Calculated properties

r2SCANh run on chalcopyrite CuBSe₂ finished: average volume per atom = 17 Å³ per atom
r2SCAN+rVV10 run on tetragonal Al₂GaV (I-4m2) finished: average volume per atom = 14 Å³ per atom
r2SCAN+rVV10 run on monoclinic Sc₃Li₂RbO₆ (P2/m) finished: average volume per atom = 12 Å³ per atom
r2SCAN run on orthorhombic Ta₅LiO₁₃ (Pmc2₁), NM calculation finished: average volume per atom = 12 Å³ per atom
r2SCAN run on rhombohedral TbCeSe₃ (R3c) finished: average volume per atom = 31 Å³ per atom
r2SCAN run on orthorhombic CdYTlS₃ (Cmcm) finished: average volume per atom = 26 Å³ per atom
r2SCAN run on monoclinic NiLa₂Si (P2₁/m) finished: average volume per atom = 24 Å³ per atom
r2SCAN run on tetragonal Nb₈Ba₅KRbO₂₆ (P4/mmm) finished: average volume per atom = 16 Å³ per atom
HSE06 run on zinc orthosilicate phase II finished: average volume per atom = 11 Å³ per atom [lab value: Zn2SiO4 (R-3): volume = 12.52 Å³/atom (diffraction)]
vdW-DF-cx run on orthorhombic silicon monoselenide (Cmcm) finished: average volume per atom = 24 Å³ per atom
HSE06 run on cubic Zn₃Ge₇P₆ (I-43m) finished: average volume per atom = 21 Å³ per atom
r2SCANh run on monoclinic RuHfGa₁₄Bi₈O₃₆ (P2) finished: average volume per atom = 13 Å³ per atom